First-principles data

formula, symmetry, system, method, remark, result, experiment
Nb₅S₂, No. 2, "neutral sulfur self-interstitial, 28-site supercell, μ_S at the S-rich limit", GGA-PBEsol, -, formation energy E_f -0.52 eV, -
GdMnSi, No. 129, "antimony substituting for silicon, sublattice concentration 1/8", HSE, doubtful: it includes the strain energy of another functional's geometry, substitutional energy -0.39 eV, -
Sc₆PdSi₂, No. 157, "bismuth substituting for silicon, sublattice concentration 1/6", r²SCAN, "doubtful: the cells may differ in a second way, such as a distortion that only some of them made, so their differences needn't come from the stated change", substitutional energy -0.11 eV, -
MgAg₅Ga₆, No. 12, -, HSEsol, -, density of states N(E) averaged over approximately E_F ± 0.4 eV 0.291 states/eV per atom, -
Ti₅In₂Bi, No. 139, "(100) surface plane, 10.4 Å slab", HSE, -, work function Φ 4.11 eV, -
MoPd₉Ag₂, No. 123, "neutral oxygen at an interstitial site, 24-site supercell", BEEF-vdW, -, density of states N(E) averaged over approximately E_F ± 0.4 eV 0.817 states/eV per atom, -
Ca3PdAl3Ge2, P31m, "Ga substituting for Ge, 1 in 6", r²SCAN, -, substitutional energy 0.70 eV, -
V₄Ru₄Ir₅, No. 87, -, GGA-PBEsol, -, V/N 13.5 Å^3/atom, -
Mo2Pt4Ni3, C2/m, -, rVV10, -, density of states N(E) averaged over approximately E_F ± 0.4 eV 0.724 states/eV per atom, -
LaRhNiAl₂, No. 129, -, HSE, doubtful: it includes the strain energy of another functional's geometry, formation enthalpy -0.84 eV atom⁻¹, -
Lu₂CAt₂, No. 164, "two-dimensional structure, layer count 1", rVV10, -, electron affinity χ 4.31 eV, -
HfZrN₂O, No. 107, -, GGA-PBEsol, doubtful, hole effective mass (harmonic mean over directions) 0.581 m₀, -
Sc₉ZrIn₂, No. 123, "hafnium substituting for scandium (site 1 of 4), sublattice concentration 1/18", r2SCAN+SOC, -, substitutional energy -0.01 eV, -
L12 TiIr3, Pm-3m, "(311) surface, 6.9 Å film", r2SCAN+SOC, -, density of states N(E) averaged over approximately E_F ± 0.2 eV 0.935 states/eV per atom, -
Mg₆La₂Si₃, No. 157, -, HSE12, -, density of states N(E) averaged over approximately E_F ± 0.4 eV 0.130 states/eV per atom, -
BaZnSn₂, No. 63, "(001) surface plane, 9.5 Å slab", HSE, -, theoretical energy gap 0.00 eV, -
HgZn₂S₃, No. 4, "(110) surface plane, 3.8 Å slab", DFT-LDA, -, electron affinity χ 3.81 eV, -
ZrSnSSe₃, No. 6, "two-dimensional structure, layer count 1", MS0, -, conduction-band effective mass 0.66 m₀, -
CaIrGa4, Pmma, "Hg substituting for Ga (next to 2 Ca, 8 Ga and 2 Ir), 1 in 16", HSE, -, density of states N(E) averaged over approximately E_F ± 0.4 eV 0.251 states/eV per atom, -
ZrW2MoSe7S, Pm, -, DFT-LDA, doubtful: it includes the strain energy of another functional's geometry, formation energy referenced to the Pmm2 phases of ZrW₂MoS₈ and ZrW₂MoSe₈ 6.749 meV per atom, -
In₆P₃As₂Sb, No. 1, "neutral vacancy on the indium sublattice (site 6 of 6), 36-atom supercell, elemental reference states", r2SCAN+D4, -, formation energy E_f 3.03 eV, -
UNi₂As₂, No. 129, "(100) surface plane, 6.2 Å slab", GGA-PBEsol, -, density of states N(E) averaged over approximately E_F ± 0.2 eV 1.873 states/eV per atom; spin polarisation of the electronic states near the Fermi level 65.85 %; maximum site-projected spin moment 2.067 μ_B, -
Ti₈InPbSn₂, No. 44, -, GGA-PBEsol, -, theoretical energy gap 0.00 eV, -
HgTl, No. 221, -, SG4, -, V/N 26.2 Å^3/atom, volume 25.64 Å³/atom (diffraction)